forsterite (magnesium orthosilicate) in Pnma, Tl on the Mg site (TlMg) | r2SCAN, against HSE06's band edges | donor energy level below the bottom of the conduction band: 2.74 eV | acceptor energy level E_A measured from the top of the valence band: 4.36 eV | energy separation between the deepest defect level and the nearest band edge: 2.74 eV | defect luminescence band maximum: 2.67 eV | classical energy barrier to non-radiative capture at the defect: 1.38 eV
Co7Fe3 in C2/m | r2SCAN+rVV10 | maximum magnetic moment on an individual atom: 3.00 Bohr magnetons | magnetic polarization J: 2.30 T | magnitude of the spin polarisation P at the Fermi energy: 62 % | energy advantage of parallel spin alignment over the best alternative arrangement: 162 meV per magnetic atom; vs measured: Co7Fe3 (Im-3m): saturation magnetisation = 1.933 T (298 K)
Ti2S in Pnnm, compare: elements | LDA | volume in the local-density approximation: 13.80 A^3/atom | energy of formation ΔE_f (DFT-LDA): -1.293 eV per atom; vs measured: volume = 14.72 Å³/atom (diffraction)
Zn2Co3O8 in P63mc | r2SCAN (remark: the magnetic order is undecided) | maximum magnetic moment on an individual atom: 0.65 Bohr magnetons | magnetic polarization J: 0.28 T | energy advantage of parallel spin alignment over the best alternative arrangement: 0.0 meV per magnetic atom
Ba4CaCuSi8B4O28 in Fmm2, (010) surface | r2SCAN (remark: perhaps lowered by a distortion) | surface energy σ: 1.18 J/m²
CoGa2O4 in Fd-3m | r2SCAN+U | net magnetic moment μ: 0.00 μB/atom
Pt2CoCr in P4/mmm | r2SCAN | heat of formation: -0.28 eV per atom
wurtzite-derived MoZn3N4 | r2SCAN | G-modulus: 64 GPa | elastic modulus: 170 GPa
triclinic niobium trisulfide | r2SCAN+D4 | interlayer sliding barrier: 1.82 meV Å⁻² | interlayer sliding barrier (at the harder gap if there are two): 1.82 meV Å⁻²
Tl7KS8O24F8 in Cm | HSE06 | V/N: 17.4 A^3/atom
Al3Rh2La in P6/mmm | r2SCAN | bulk elastic modulus: 125 GPa
CdMoTeO6 (cadmium telluromolybdate) in P-421m | r2SCAN+rVV10 | V/N: 13.8 A^3/atom; vs measured: volume = 14.07 Å³/atom (293 K, diffraction)
C40 NbSi2 in P6222, (10-10) surface | r2SCAN | surface energy σ: 2.27 J/m²
CaO2 (calcium peroxide) in I4/mmm | r2SCAN, harmonic | lowest Γ-point optical phonon frequency (r2SCAN, negative if imaginary): -65 1/cm | largest vibrational wavenumber at the Brillouin-zone centre (r2SCAN, LO shift omitted): 922 1/cm | minimum r2SCAN phonon frequency at cell-doubling zone-boundary points (negative if imaginary): -134 1/cm | frequency of the most unstable phonon mode from r2SCAN (negative, or 0 if all modes are stable): -134 1/cm | max. phonon freq. (r2SCAN): 922 1/cm
Sn4Fe in P4/mmm | r2SCAN | heat of formation: 0.14 eV per atom
AlAgSeS in Cc | the study of doping limits (r2SCAN+rVV10, against HSE06's band edges) | CBM energy minus n-type Fermi-level pinning energy: 1.06 eV | lowest Fermi level attainable by p-type doping, referenced to the VBM: 0.07 eV